Within rSCAN, Ga substituting for Si (Ga_{Si}) (next to 1 Si and 3 Sn) in SiSn [P3m1] (sublattice concentration 1/12) is found to have a density of states within about 0.4 eV of the Fermi level of 0.127 states/eV per atom.

F substituting for O (F_{O}) (next to 1 Fe and 2 Sb) in FeSbO4 [Cmmm] (sublattice concentration 1/16) was studied in HSEsol (remark: doubtful: the moment doesn't fit the electron count, so bands are partly filled on this k-mesh), where its calculated widest gap near the Fermi level equals 2.045 eV, its calculated gap between filled and empty levels equals 0.000 eV, its net spin moment of the cell equals 0.500 μB and its largest spin moment on one atom equals 4.251 μB.

Within DFT-LDA, a 2D sheet of tetragonal SnO (layer count 2) is found to have an ionization energy of 4.65 eV. Experimentally, SnO (P4/nmm) has an ionisation energy of 4.65 eV (film, p-type, measured in air, photoelectron spectroscopy in air).

LaIrSi3 [I4mm] was studied in DFT (PBEsol), where its volume equals 17.8 Å³/atom. Experimentally, LaIrSi3 (I4mm) has a volume of 18.04 Å³/atom (diffraction).

Within DFT-LDA, the (11-20) face of Ni2AuInBi [P3m1] (8.7 Å thin film) is found to have a calculated band gap of 0.00 eV.

The (100) face of In3Ga2P3As2 [Imm2] (6.2 Å thin film) was studied in DFT (PBE), where its electron affinity equals 4.63 eV.

The (11-20) surface of AgAl [P-6m2] (5.8 Å film) was studied in DFT (PBEsol), where its work function equals 4.11 eV.

Within DFT (PBE), the (11-20) face of TaSiC2 [P3m1] (4.8 Å thin film) is found to have a work function of 4.14 eV.

Sr3Ca2O5 [C2/m] was studied in SevenNet-0+D3(BJ) (machine-learned potential), where its shear modulus (Hill average) equals 58.01 GPa, its Young's modulus (Hill average) equals 143.0 GPa, its Poisson's ratio (Hill average) equals 0.233, its longitudinal speed of sound in a polycrystal equals 6.116 km/s, its transverse speed of sound in a polycrystal equals 3.610 km/s and its elastic Debye temperature equals 474.8 K.

Within DFT-LDA, the (001) surface of CdBiS2Cl [Pnma] (12.5 Å film) is found to have a calculated band gap of 0.86 eV.

Within DFT (PBEsol), Co2NiCu2 [Immm] is found to have a volume of 10.7 Å³/atom.

Sn substituting for Ga (Sn_{Ga}) in GaAl3N4 [P-42m] (doped at 1 in 4, biaxially strained by -3% in the (001) plane) was studied in DFT (PBE) (remark: doubtful: it includes the strain energy of another functional's geometry), where its substitution energy equals 3.48 eV.